[PET-OMAD-S (machine-learned potential)] ZnS [P63mc, hexagonal], starting from P63mc structure 1: formation energy = -0.8 eV per atom; vs observed: ZnS (sphalerite, F-43m): formation enthalpy -202.9 kJ/mol (298 K)
[PBE] Ru4Ge3Pb [R3]: volume = 16 Å³ per atom
[rVV10] Bi2Se [P-3m1, trigonal], +0.5% equibiaxial strain in (0001): density of states within about 0.4 eV of the Fermi level = 0.572 states/eV per atom, energy relative to the unstrained cell = 0.392 meV/atom, mean in-plane stress, positive in tension = 0.297 GPa
[PET-OMat-S (machine-learned potential)] Zn5MgP [P4/mmm, tetragonal]: elastic constant C44 = 11.42 GPa, Poisson's ratio (Hill average) = 0.378, longitudinal speed of sound in a polycrystal = 3.886 km/s, transverse speed of sound in a polycrystal = 1.722 km/s, elastic Debye temperature = 225.2 K
[PBE] TaN [P63/mmc]: volume = 11 Å³ per atom; vs observed: volume 9.89 Å³/atom (diffraction)
[SCAN] AgTa [P4/nmm, tetragonal]: theoretical band gap = 0.0 eV
[PET-OMat-S (machine-learned potential)] CrV [Pm-3m, cubic]: longitudinal speed of sound in a polycrystal = 6.147 km/s, transverse speed of sound in a polycrystal = 2.431 km/s, elastic Debye temperature = 354.5 K
[PBEsol] NbWS4, 2D sheet: mean distance to the nearest neighbour = 2.410 Å, height between the outermost atoms = 3.130 Å, lattice constant a = 3.233 Å, lattice constant b = 5.615 Å, mean distance from the Nb site to its 6 nearest neighbours = 2.447 Å
[PET-OMAD-S (machine-learned potential)] Pd2GeSi [Pmn21, orthorhombic], -3% equibiaxial strain in (010): volume = 15 Å³ per atom
[PBEsol] AgCo3 [Pmmm, orthorhombic]: volume = 12 Å³ per atom
[r2SCAN] Cd2Mg2SSeTe2 [Pmm2, orthorhombic], (001) plane strained biaxially by +1%, remaining dimensions unchanged: hole mass (harmonic mean over directions) = 0.371 m_e, energy relative to the unstrained cell = 1.610 meV/atom, mean in-plane stress, positive in tension = 0.972 GPa
[PBE+U] Gd3Co11Si4 [P6/mmm]: magnetic moment = 0.8 μB per atom
[LDA] PdAg2Cu3Sn2 [Pm], -2.4% uniaxial strain along [100] (remark: doubtful): energy relative to the unstrained cell = 2.508 meV/atom
[r2SCAN] SnSiO4 [Pmmm, orthorhombic]: lattice constant a = 2.947 Å, lattice constant b = 6.347 Å, lattice constant c = 6.466 Å, density = 5.788 g/cm³, mean distance to the nearest neighbour = 1.874 Å, shortest distance from Si to its first shell of neighbours = 1.773 Å
[PBEsol] GaS, 2D sheet, in-plane uniaxial ε = +1.5%, ⊥ shortest lattice translation, other dimensions kept constant: height between the outermost atoms = 4.590 Å, longest distance from Ga to its first shell of neighbours = 2.435 Å
[PBE] SnMgS2, 2D sheet, uniaxial strain of +4% parallel to the shortest primitive vector, no Poisson relaxation (remark: doubtful): hole mass (harmonic mean over directions) = 1.250 m_e
[PET-MAD-S 1.6 (machine-learned potential)] NbTiSr2O6 [P4/mmm, tetragonal], +1% equibiaxial strain in (001): volume = 13 Å³ per atom
[rev-vdW-DF2] Sn3CdO4 [P4mm, tetragonal]: lattice constant a = 3.920 Å, lattice constant c = 9.392 Å, density = 6.128 g/cm³, mean distance to the nearest neighbour = 2.230 Å
[PBE+D3(BJ)] Sn2SSe2Te [P3m1, trigonal]: volume = 26 Å³ per atom
[PBE] RuHfCa2O6 [C2/m, monoclinic]: mean distance from the Ca site to its 12 nearest neighbours = 2.824 Å
[GFN1-xTB (tight binding)] AlB3N4 [Pmm2, orthorhombic], under 4.5 GPa pressure: electron effective mass = 1.88 electron masses
[rVV10] ZrHfO4 [Pc, monoclinic], -0.5% equibiaxial strain in (001): volume = 12 Å³ per atom
[r2SCAN] TaVCrC [P-3m1]: theoretical band gap = 0.0 eV
[PBEsol] α-AlPO4: lattice constant a = 4.987 Å, lattice constant c = 11.03 Å, density = 2.557 g/cm³, mean distance to the nearest neighbour = 1.570 Å, shortest distance from O to its first shell of neighbours = 1.534 Å, longest distance from O to its first shell of neighbours = 1.536 Å; vs observed: a = 4.944, c = 10.95 Å (298 K, diffraction), density 2.618 g/cm³ (berlinite, hexagonal, X-ray)